First-principles data

Compound & Space group & Theory & Calculated energy band gap [eV] & observed \\
\hline
double perovskite Sr₂CoTeO₆ & - & r²SCAN & 1.5 & - \\
monoclinic Be₅(BF₄)₂F₈ & #5 & r²SCAN & 8.6 & - \\
monoclinic Rb₃AlO₃ & #12 & HSE06 & 4.4 & - \\
hexagonal lithium aluminium oxide (LiAlO₂) & #186 & PBE & 6.2 & - \\
monoclinic CaEuN₂ & #12 & r²SCAN & 0.0 & - \\
tetragonal TlV₂Se₂ & #139 & PBEsol & 0.0 & - \\
tetragonal K₂Ga₃ & #139 & PBE & 0.2 & - \\
TlBI4 & I-4 & HSE06 & 3.4 & - \\
cubic LiCuTe & #216 & HSE06 & 2.0 & - \\
tetragonal FeTi₃N₃ & #123 & r²SCAN & 0.0 & - \\
tetragonal BaBe₂N₂ & #140 & HSE06 & 2.3 & - \\
monoclinic Fe₂Ga₂GeN₅ & #5 & r²SCAN & 0.0 & - \\
monoclinic Rb₂HgI₄ & #4 & r2SCAN+rVV10 & 2.4 & - \\
monoclinic BiSiS₃ & #14 & DD-RSH-CAM with spin-orbit coupling & 2.0 & - \\
rhombohedral KNiAsO₄ & #148 & HSE06 & 4.8 & - \\
LiZnGaP2 & P-4m2 & HSE06 & 1.7 & - \\
Ca2HgO3 & R-3m & HSE06 & 3.5 & - \\
tetragonal CeCoSi & #129 & PBE & 0.0 & band gap 0 eV (a metal, no gap) \\
trigonal Sc(BH₄)H₂ & #147 & PBE & 0.1 & - \\
SrBi2O4 & R-3m & HSE06 & 3.3 & - \\
anyuiite (AuPb₂) & - & r²SCAN & 0.0 & band gap 0 eV (a metal, no gap) \\
triclinic manganous bromide (MnBr₂) & #2 & r2SCAN+U & 3.7 & MnBr2 (P-3m1): band gap 5.1 eV (film, 2 layers, 1.7 K, scanning tunnelling spectroscopy) \\
orthorhombic lead diiodate (Pb(IO₃)₂) & #41 & PBE & 2.9 & - \\
triclinic TlCuTiF₇ & #2 & r2SCAN+U & 1.6 & - \\